v2-sregTM gives tetragonal Ti5Nb4Al (P4/mmm, tetragonal) an electronic density of states near the Fermi level (within about 0.2 eV) of 1.696 states/eV per atom.

DFT-PBEsol gives hexagonal ZnTe (zinc telluride) (P6_422, hexagonal) a m_h* (harmonic average over directions) of 0.106 m0. Measurements on ZnTe (zincblende, F-43m) find a hole mass of 0.68 m_e (300 K).

vdW-DF-cx gives monoclinic C14H8S6 (P2_1/c, monoclinic) (at p = 2 GPa) an electron band mass of 1.88 m0.

DFT-r2SCAN predicts that orthorhombic Ca2Ni6Cu3Ag (Imm2, orthorhombic) (under uniaxial strain of +0.75% in the [001] direction) has a lattice constant a of 4.944 Å, a lattice parameter b of 8.078 Å, a c-axis lattice parameter of 8.653 Å, a ρ of 7.023 g cm⁻³, a ⟨d_NN⟩ of 2.500 Å and a distance from calcium to the closest atom in its first coordination shell of 2.824 Å.

HSE06+D3 gives monoclinic Cl (elemental chlorine) (P2_1/c, monoclinic) (remark: doubtful: it relaxed to a cell whose proportions differ from the given one's by over 8%) a mean atomic volume of 32.6 Å³ per atom. When Cl (Cmce) is measured, the volume is 29.05 Å³/atom (diffraction).

DFT-r2SCAN predicts that an isolated sheet of GeSeTe has a lattice constant a of 3.708 Å, a ⟨d_NN⟩ of 2.656 Å, a thickness between the outermost atoms of 3.256 Å, a distance from tellurium to the closest atom in its first coordination shell of 2.808 Å and a maximum first-shell bond length around tellurium of 2.808 Å.

DFT-r2SCAN gives orthorhombic Cr3C (Pnma, orthorhombic) a Debye temperature from elastic constants of 723.8 K.

DFT-PBEsol gives cubic Ir3Si (Fm-3m, cubic) (remark: without LO-TO splitting) a highest phonon wavenumber at q = 0 (without LO–TO splitting) of 175 1/cm.

DFT-r2SCAN gives tetragonal Ca2V2Ni11Pd (I4/mmm, tetragonal) (at p = 2 GPa) a lattice constant a of 5.227 Å, a c-axis lattice parameter of 14.55 Å, a ρ of 7.800 g cm⁻³, a ⟨d_NN⟩ of 2.490 Å, a distance from vanadium to the closest atom in its first coordination shell of 2.474 Å and a maximum first-shell bond length around vanadium of 2.614 Å.

PET-OMat-S+D3(BJ) (machine-learned potential) predicts that rhombohedral Ag3VSSe3 (R3m, rhombohedral) has an enthalpy of formation of -0.24 eV/atom.

r2SCAN+rVV10 gives trigonal HfSn2PtS8 (P3m1, trigonal) (+1.2% (0001) biaxial strain) an onset of the high-absorption region (α ≥ 10/μm) of 2.005 eV, a 589 nm reflectivity of 33.79 %, a real part of the complex refractive index at 589 nm of 3.670, an optical extinction coefficient at a wavelength of 589 nm of 0.604, a real part of the complex refractive index at 193 nm of 2.422 and an optical extinction coefficient at a wavelength of 193 nm of 1.752.

DFT-PBEsol gives tetragonal Sr4Au3Sb (I4/mmm, tetragonal) (+1% (001) biaxial strain) an electronic density of states near the Fermi level (within about 0.2 eV) of 0.552 states/eV per atom, a strain-induced change in total energy of 1.384 meV/atom and a direction-averaged in-plane stress σ_ip (positive for tension) of 0.728 GPa.

DFT-PBEsol gives Pb2AlNbO6 (Fm-3m) (+2.4% uniaxial strain along [110]) a m_h* (harmonic average over directions) of 0.401 m0, a strain-induced change in total energy of 4.980 meV/atom and a uniaxial stress (tension positive) of 5.743 GPa.

DFT-HSE06 predicts that cubic TiP (titanium(III) phosphide) (Fm-3m, cubic) has a mean atomic volume of 15.1 Å³ per atom.

DFT-PBEsol gives monoclinic Pb3Sn2HgTe6 (C2/m, monoclinic) a lowest zone-center optical phonon frequency (negative if imaginary) of 19.53 1/cm.

DFT-PBEsol predicts that cubic Zn4GeSb3 (Pm-3m, cubic) has a ρ of 6.997 g cm⁻³, a ⟨d_NN⟩ of 2.748 Å, a lattice constant a of 5.496 Å and an average distance from the Zn site to its 6 nearest neighbors of 2.748 Å.